First-principles data

[HSEsol] FeTiO₃ (Amm2): highest spin moment of any atom = 3.494 μB [measured: FeTiO3 (ilmenite, R-3): ordered moment 4 μB (for Fe)]
[HISS] Ni₂DyO₆ (P3̄1m): highest spin moment of any atom = 5.481 μB
[r2SCAN] InRuBa₂O₆ (Fm3̄m), +1.5% equibiaxial strain in (111), other strain components zero (remark: not the ground state): highest spin moment of any atom = 1.776 μB, strain-induced change in total energy = 6.862 meV/atom, average in-plane normal stress (+ tensile, − compressive) = 5.103 GPa
[HSE06] GaInCr₂O₈ (Imm2), constrained to the Mo₂InGaO₈ lattice: highest spin moment of any atom = 1.710 μB
[PBEsol] FeNbO4 (Pnc2), on the lattice of ScNbO4: highest spin moment of any atom = 3.893 μB
[mTASK] VCdMgO₄ (Cm): highest spin moment of any atom = 1.175 μB
[LDA] AcCuF6 (C2/m), at 5 GPa: highest spin moment of any atom = 1.043 μB
[HSE06] RuRb₂ClBr₅ (I4mm): highest spin moment of any atom = 1.551 μB
[MS-PBEl] Bi₂Mn₂Sr (I4/mmm), 0.5 GPa: highest spin moment of any atom = 4.112 μB
[HSE06] TaTiO₄ (I4₁md): highest spin moment of any atom = 0.748 μB
[r2SCAN] VSrF₆ (R3̄m), constrained to the BaVF₆ lattice: highest spin moment of any atom = 0.850 μB
[BEEF-vdW] Mn2OSe (Fdd2): highest spin moment of any atom = 4.116 μB
[PBEsol] Tl₂MoNaF₆ (Fm3̄m), +2% equibiaxial strain in (111), other strain components zero: highest spin moment of any atom = 1.893 μB, strain-induced change in total energy = 3.731 meV/atom, average in-plane normal stress (+ tensile, − compressive) = 1.782 GPa
[HISS] AgCuF6 (R-3): highest spin moment of any atom = 1.328 μB
[Hartree-Fock] α-oxygen (O): highest spin moment of any atom = 0.735 μB
[SCAN+rVV10] Rb4RuO4 (C2/m): highest spin moment of any atom = 1.328 μB
[HSE06] MnSrCs₂Br₆ (Fm3̄m): highest spin moment of any atom = 4.672 μB
[PBE0-1/3] VRb₂Cl₃F (Immm), uniaxial [001] strain of +2.4% (remark: not the ground state): highest spin moment of any atom = 2.696 μB
[HSE06] V₆GeSn₅ (P3m1) (remark: doubtful): highest spin moment of any atom = 2.752 μB
[MVS] CoC₂N₂S₂ (C2/m): highest spin moment of any atom = 2.598 μB [measured: ordered moment 3.02 μB (for Co, at 1.5 K, by neutron diffraction, on a powder)]
[PBEsol] CoZnP₂O₇ (P1): highest spin moment of any atom = 2.499 μB
[PBEsol] NiSiO3 (R-3), -2.25% uniaxial strain along [0001], other dimensions held: highest spin moment of any atom = 1.569 μB, strain-induced change in total energy = 5.178 meV/atom, uniaxial stress (tension positive) = -8.622 GPa
[PBEsol+SOC] CuGeF6 (P-1), -1.5% biaxial strain in the (001) plane: highest spin moment of any atom = 0.743 μB, maximum absolute local orbital moment = 0.096 μB
[PBEsol] Co₂BaF₆ (P3̄1m), uniaxial ε_[112̄0] = +2.4%, ε⊥ = 0: highest spin moment of any atom = 2.631 μB, strain-induced change in total energy = 2.252 meV/atom, uniaxial stress (tension positive) = 1.963 GPa
[SCAN+rVV10] PuCs₂Cl₆ (P3̄m1), +2.4% (112̄0) biaxial strain: highest spin moment of any atom = 4.254 μB
[r2SCAN] Mg2Mn2SeTe3 (P-4m2), on the lattice of Mg2Zn2SeTe3: highest spin moment of any atom = 4.491 μB
[r2SCAN] MnS₂ (Pa3̄): highest spin moment of any atom = 1.136 μB [measured: MnS2 (pyrite, Pa-3): ordered moment 5 μB (for Mn)]
[r2SCAN+rVV10] CuSiSO2 (Pmc21), at 1 GPa (remark: doubtful: the k-mesh, or the interpolation on it, may be too coarse): highest spin moment of any atom = 0.258 μB
[r2SCAN] SnNiF₆ (R3̄), uniaxial ε_[0001] = -3%, ε⊥ = 0: highest spin moment of any atom = 1.769 μB, strain-induced change in total energy = 3.506 meV/atom, uniaxial stress (tension positive) = -2.929 GPa
[r2SCAN+rVV10] Zn₂BeMnO₄ (I4̄2m), uniaxial [110] strain of -0.8%: highest spin moment of any atom = 4.159 μB, strain-induced change in total energy = 0.289 meV/atom, uniaxial stress (tension positive) = -1.107 GPa
[LDA] CrSiTe₃ (R3̄): highest spin moment of any atom = 2.988 μB [measured: ordered moment 2.8 μB (rhombohedral van der Waals layered, single crystal, for Cr, 2 K, isothermal magnetization)]
[r2SCAN+rVV10] FeRbSe₂ (C2/c), +1.6% equibiaxial strain in (010), other strain components zero: highest spin moment of any atom = 3.515 μB [measured: unstrained FeRbSe2 (C2/c): ordered moment 2.66 μB (powder, for Fe, neutron diffraction)]